First-principles data

Calculations on InSrLi3Te4 (space group No. 215) with PBE (remark: without LO-TO splitting) yield a top optical phonon of 333 cm⁻¹. Calculations on silicon dicarbide (space group P-3m1) with PET-OMAD-S (machine-learned potential) (remark: without LO-TO splitting) yield a top optical phonon of 1148 cm⁻¹. With PET-OMAD-S (machine-learned potential), we obtain for ZnSnCSe (space group I2<sub>1</sub>2<sub>1</sub>2<sub>1</sub>) (remark: without LO-TO splitting) a top optical phonon of 608 cm⁻¹. Calculations on rock-salt ScN (space group Fm-3m) with PBE (remark: without LO-TO splitting) yield a top optical phonon of 286 cm⁻¹. Measurements on ScN (Fm-3m) find a highest zone-centre phonon of 340.7 cm⁻¹ (film, spectroscopic ellipsometry). Calculations on SrCdAsCl (space group Pmm2) with PBEsol (remark: without LO-TO splitting) yield a top optical phonon of 211 cm⁻¹. With PET-OMat-S (machine-learned potential), we obtain for MgAg3 (space group P63/mmc) (on the lattice of MgCd3) (remark: without LO-TO splitting) a top optical phonon of 133 cm⁻¹. With PBE, we obtain for wurtzite cadmium monosulfide (space group P6<sub>3</sub>mc) (biaxial ε<sub>∥</sub> = -1.5%, (0001) plane) (remark: without LO-TO splitting) a top optical phonon of 286 cm⁻¹. In experiments on CdS (F-43m), the highest zone-centre phonon is 246 cm⁻¹ (film, 4.1 nm, 100 K, in situ resonant Raman). With LDA, we obtain for TaRbCs2S8 (space group No. 121) (remark: without LO-TO splitting) a top optical phonon of 523 cm⁻¹. Calculations on Ti<sub>2</sub>PdPt (space group Pmm2) with EAM (force field) (remark: without LO-TO splitting) yield a top optical phonon of 260 cm⁻¹. Calculations on In<sub>3</sub>P<sub>2</sub>Sb (space group Imm2) with MACE-MPA-0 (machine-learned potential) (remark: without LO-TO splitting) yield a top optical phonon of 309 cm⁻¹. In experiments on In3P2Sb (alloy, F-43m), the highest zone-centre phonon is 295 cm⁻¹ (film, room-temperature Raman scattering). With MACE-MPA-0 (machine-learned potential), we obtain for Ga<sub>5</sub>PAs<sub>2</sub>Sb<sub>2</sub> (space group Cm) (remark: without LO-TO splitting) a top optical phonon of 331 cm⁻¹. With PBEsol, we obtain for C15 YIr<sub>2</sub> ((001) biaxial strain, ε<sub>∥</sub> = -1.5%, ε<sub>⊥</sub> = 0) (remark: without LO-TO splitting) a top optical phonon of 244 cm⁻¹.